Computed values

According to M06-SX, LaO6SbZr (P312, no. 149) has a computed band gap of 5.5 eV.
At the HSE06+D3(BJ) level, ScPS4 (P-1) (-2.25% biaxial strain in the (001) plane) shows a computed band gap of 2.8 eV.
At the hybrid DFT (HSE06) level, Sc2SiO (R-3m) shows a computed band gap of 0.0 eV.
At the rev-vdW-DF2 level, Sn3TaTe8 (P-3m1, no. 164) shows a computed band gap of 0.0 eV.
According to HSEsol, K3Se4Ta (I-42m, no. 121) has a computed band gap of 3.3 eV.
According to RS-DDH, K2P2Rb2Zn (R-3m, no. 166) (+2.4% axial strain in the [1-100] direction) has a computed band gap of 1.9 eV.
At the DFT (r2SCAN) level, C2Hf3Zr (Pm, no. 6) (-2% axial strain in the [010] direction) shows a computed band gap of 0.0 eV.
At the DFT (r2SCAN) level, Ce2PdPt5Al4 (Cmmm) (on the lattice of Ca2PdPt5Al4) shows a computed band gap of 0.0 eV.
According to BLYP, CrMo2N4Ti (P-3m1, no. 164) has a computed band gap of 0.0 eV.
As measured, CdGeP2 (I-42d) has a band gap of 1.8 eV (0 K). According to SCAN0, chalcopyrite CdGeP2 (I-42d) has a computed band gap of 2.6 eV.
At the SCAN level, Hf5SSe3 (Cm, no. 8) shows a computed band gap of 0.0 eV.
At the rev-vdW-DF2 level, Cd2Al2Se3Te2 (P-3m1) (on the lattice of Mg2Al2Se3Te2) shows a computed band gap of 0.8 eV.
At the mBJ level, ZnCdSe4 (P21/c) (+2.25% shear strain between [001] and [010]) shows a computed band gap of 1.6 eV.
At the LDA (VWN) level, Ge2HgS2Te (P-3m1) (at 4.5 GPa) shows a computed band gap of 0.0 eV.
Measurements on unstrained Ga4GePb4S12 (P-421c) find a band gap of 2.35 eV (optical spectrum). According to r²SCAN+rVV10, Ga4GePb4S12 (P-421c, no. 114) (under biaxial strain of +3.6% in the (001) plane, other dimensions fixed) has a computed band gap of 2.7 eV.
According to DD-PBE0, NbO6ScSr2 (Fm-3m, no. 225) has a computed band gap of 4.6 eV.
At the MS-B86bl level, AlCaPt2Sn (P4/nmm, no. 129) shows a computed band gap of 0.0 eV.
According to LC-ωPBE, Ag4GeS8TiZn2 (C2, no. 5) has a computed band gap of 7.4 eV.
According to hybrid DFT (HSE06), CoInY (C2/m, no. 12) (remark: doubtful: it relaxed to a cell whose proportions differ from the given one's by over 8%) has a computed band gap of 0.0 eV.
According to HSEsol, Al4As3Sb (R3m, no. 160) (-1% axial strain in the [0001] direction) has a computed band gap of 1.2 eV.
At the HSEsol level, AsS2 (P63/mmc, no. 194) shows a computed band gap of 0.0 eV.
According to DFT (PBEsol), Co4Ga2MgTa (P4/mmm, no. 123) has a computed band gap of 0.0 eV.
According to TPSSh, CdCu2GeSe3Te (Cm, no. 8) has a computed band gap of 0.5 eV.
At the AM05 level, PtSn2Sr (Cmcm, no. 63) shows a computed band gap of 0.0 eV.
According to DFT (r2SCAN), Ca5Pt2Sn (I4/mcm, no. 140) has a computed band gap of 0.0 eV.
According to OFR2, FeHf2Mn3 (R-3m, no. 166) has a computed band gap of 0.0 eV.
According to DFT (PBEsol), Nb2Ti3N5 (P-6m2) (on the lattice of Nb2Mo3N5) has a computed band gap of 0.0 eV.
At the DFT (PBEsol) level, CaO6SeZr (P312, no. 149) (biaxially strained by -0.8% in the (11-20) plane) shows a computed band gap of 2.0 eV.
At the OFR2 level, Hf7Mo (I4/mmm) shows a computed band gap of 0.0 eV.
Experimentally, unstrained Y2SiO5 (C2/c) has an optical gap of 6.69 eV (8 K). At the DFT (PBEsol) level, X2 phase yttrium monosilicate (biaxially strained by +0.5% in the (010) plane) shows a computed band gap of 4.8 eV.
Measurements on unstrained ZnO (P63mc) find a band gap of 3.4 eV (0 K). According to hybrid DFT (HSE06), wurtzite zinc(II) oxide (P63mc, no. 186) (+2.25% shear, axes [11-20] and [1-100]) has a computed band gap of 2.4 eV.
According to TASK, a 2D sheet of ReS3SeW (uniaxial strain εxx = +2%, x ∥ shortest lattice vector) has a computed band gap of 0.0 eV.